* LiCrS2 [P-3m1]: DFT-LDA (remark: not the ground state) largest spin moment on one atom 2.572 μB [measured: ordered moment = 2.26 μB (for Cr, powder neutron diffraction)]
* Na2FeO2F [P-3m1]: r2SCAN meta-GGA largest spin moment on one atom 4.100 μB
* TiVO4 [P21/c]: vdW-DF-C09 largest spin moment on one atom 0.827 μB
* Cl3 Cr1, freestanding sheet, biaxially strained in plane by +1.5%: DFT (PBEsol) largest spin moment on one atom 2.846 μB, energy relative to the unstrained cell 2.186 meV/atom, mean in-plane stress, positive in tension 0.711 N/m
* Ba1 Li1 O6 V2 [P4/mmm]: r2SCAN meta-GGA largest spin moment on one atom 0.620 μB
* Ge1 Rh1 Sn1 Te6 V1, freestanding sheet: r2SCAN meta-GGA largest spin moment on one atom 1.879 μB
* spinel CdCr2O4 [Fd-3m], spins alternating (001) planes: DFT (PBEsol) largest spin moment on one atom 2.740 μB, energy relative to the ferromagnetic start -12.88 meV per Cr atom
* O8 Ti3 V1 [P-4m2]: RPBE largest spin moment on one atom 0.982 μB
* Fe1 In1 O3 [Pm-3m]: HSEsol largest spin moment on one atom 4.006 μB
* Ba1 F4 Ni1 [Cmc2_1]: optB88-vdW largest spin moment on one atom 1.689 μB [measured: ordered moment = 1.96 μB (orthorhombic, for Ni, 4.2 K)]
* NiO8Cl2, sheet, +1% biaxial strain in its plane: r2SCAN meta-GGA largest spin moment on one atom 1.706 μB
* La2FeGa8 [P4/mmm]: DFT (PBE) largest spin moment on one atom 1.410 μB
* CuCrO2 [C2/m]: PBE+U largest spin moment on one atom 2.924 μB [measured: CuCrO2 (R-3m): ordered moment = 2.8 μB (single crystal, for Cr, 5 K, neutron diffraction)]
* Na2Mn2AsSb [P4mm], -2.25% biaxial strain in the (001) plane: DFT-LDA largest spin moment on one atom 3.802 μB
* As1 Fe1 Ni2 O6 [R3]: DFT-LDA largest spin moment on one atom 1.412 μB
* F2 Ge1 O4 V2 [Pnma], (100) biaxial strain, ε = +2%: r2SCAN meta-GGA largest spin moment on one atom 1.508 μB, energy relative to the unstrained cell -8.110 meV/atom, mean in-plane stress, positive in tension 3.218 GPa
* Mo2 O8 V1 W1 [Pmmm]: r2SCAN meta-GGA (remark: doubtful) largest spin moment on one atom 1.497 μB
* Cr1 F12 K4 Pt1 [R-3m]: r2SCAN meta-GGA largest spin moment on one atom 1.650 μB
* Co1 Fe2 O4 [Fd-3m], (001) biaxial strain, ε = -2%: PBE+U largest spin moment on one atom 4.331 μB
* half-Heusler DyPtBi: HSEsol largest spin moment on one atom 4.975 μB
* Bi1 Mn2 O6 Sc1 [R3]: PBE0 largest spin moment on one atom 4.250 μB
* Ba2LaRuO6 [R-3], at 10 GPa: DFT (PBE) largest spin moment on one atom 1.971 μB [measured: Ba2LaRuO6 (P-1) at ambient pressure: ordered moment = 1.96 μB (powder, for Ru, neutron diffraction)]
* B8 Gd5 Ge2 [P4/mbm]: PBE+U largest spin moment on one atom 6.960 μB
* As2 Ni1 O6 [P-31m]: DFT-LDA largest spin moment on one atom 1.581 μB [measured: ordered moment = 2.11 μB (for Ni, neutron powder diffraction)]
* murashkoite (FeP), shear strain of +1.12% between the [010] and [001] directions: DFT (PBEsol) largest spin moment on one atom 0.593 μB, energy relative to the unstrained cell 0.712 meV/atom, shear stress 1.832 GPa [measured: unstrained FeP (MnP-type orthorhombic, helimagnetic, Pnma): ordered moment = 0.46 μB (for Fe, neutron diffraction)]
* Fe1 O3 S1 Sc2 [P-6m2]: DFT (PBE) largest spin moment on one atom 3.630 μB
* Mn3Cr4O6F6 [I-43m]: r2SCAN meta-GGA largest spin moment on one atom 4.450 μB
* Ba3 Ca1 O9 V2 [P6_3/mmc]: PBE+U largest spin moment on one atom 0.000 μB
* NaV6CuO12 [P2]: r2SCAN meta-GGA largest spin moment on one atom 1.700 μB
* Cd1 O3 V1 [Pnma]: r2SCAN meta-GGA largest spin moment on one atom 1.020 μB
* Pb2 S6 Ti1 V1 [Pmm2], (001) biaxial strain, ε = +1.6%: r2SCAN meta-GGA largest spin moment on one atom 1.143 μB
* NiTi2O5 [Cmcm]: r2SCAN meta-GGA largest spin moment on one atom 1.670 μB